With G₀W₀@r2SCAN, we obtain for Cs2In2(Te4O10)(TeO3)2 (P-1) (single point on the r2SCAN geometry) a calculated energy gap of 5.24 eV.
As measured, LiGaO2 (Pna21) has an optical gap of 5.6 eV (at an unstated temperature, on a sample made by ion exchange). With HSE06 hybrid DFT, we obtain for β-LiGaO2 a calculated energy gap of 5.09 eV.